fcc nickel by DFT-PBEsol -> volume 10.4 Å³/atom; vs observed: volume 10.94 Å³/atom (293 K, diffraction)